Computed values

Cu2AuSn2 in P3m1 by r²SCAN -> calculated E_gap 0.00 eV
ilmenite-type MgGeO3 in R-3, +1% uniaxial strain along [0001], other dimensions held by HSE06 -> calculated E_gap 5.84 eV [measured: unstrained MgGeO3 (Pbca): optical gap 5.68 eV (polycrystal, 295 K, diffuse reflectance)]
hexagonal lanthanum gold silicide LaAuSi in #194 by WC -> calculated E_gap 0.00 eV
orthorhombic hafnium cobalt nitride Hf₂CoN in #63, -2.4% uniaxial strain along [010] by HSEsol -> calculated E_gap 0.00 eV